LDA predicts that Tl₂SeCl₄Br₂ (space group I4/mmm, #139) (+3% (001) biaxial strain) (remark: doubtful) has a hole conductivity effective mass (directional harmonic mean) of 1.356 m_e.
PET-MAD-S 1.6+D3(BJ) (machine-learned potential) gives As2S3 (space group P-1) (+1.5% uniaxial strain along [010]) a V/N of 24.8 Å^3/atom. Measurements on unstrained As2S3 (P-1) find a volume of 24.42 Å³/atom (diffraction).
TM predicts that ZrIr2SiGe (space group I4mm) has a DOS near EF (about ±0.4 eV) of 0.360 states/eV per atom.
PBEsol+DMFT predicts that Ti₂CrAg (space group P4/mmm, #123) has a largest long-lived d-shell local moment in the paramagnetic state of 0.242 μ_B, a largest instantaneous d-electron local moment of 1.929 μ_B and a QP mass enhancement of 1.211.
HSE06 gives Lu₆O₃N₂ (space group C2/m, #12) (+1.5% (100) biaxial strain) a theoretical bandgap of 0.00 eV.
PBEsol gives Sr₃ZnS₄ (space group P4/mmm, #123) a hole conductivity effective mass (directional harmonic mean) of 0.743 m_e, an isotropic shear modulus μ (Hill approximation) of 32.58 GPa, an E_VRH of 81.70 GPa, a c11 of 94.18 GPa and a c12 of 42.12 GPa.
GW (G₀W₀@HSE06) gives MgZn₅S₄Se₂ (space group P3m1, #156) (pressure: 2 GPa) a theoretical bandgap of 3.39 eV.
r2SCAN predicts that Cr4ZrSe8 (space group P-3m1) (+1.5% biaxial strain in the (0001) plane) has a magnetic moment of 0.90 μB per atom.
WC gives LaAu3As2 (space group C2/m) a DOS near EF (about ±0.4 eV) of 0.203 states/eV per atom.
r2SCAN+rVV10 predicts that PbSnSe2 (space group Amm2) (+2% uniaxial strain along [010]) has a distance from Pb to its farthest first-shell neighbor of 3.066 Å and a mean lateral strain ε_lat of -0.574 %.
WC gives HfNbF6 (space group Fm-3m) (remark: doubtful: a missing or small moment may come from starting with too little spin, or none) a bulk modulus K of 102 GPa.
r2SCAN predicts that HfZr₂Mg₃ (space group I4/mmm, #139) has an enthalpy of formation of 0.12 eV/atom.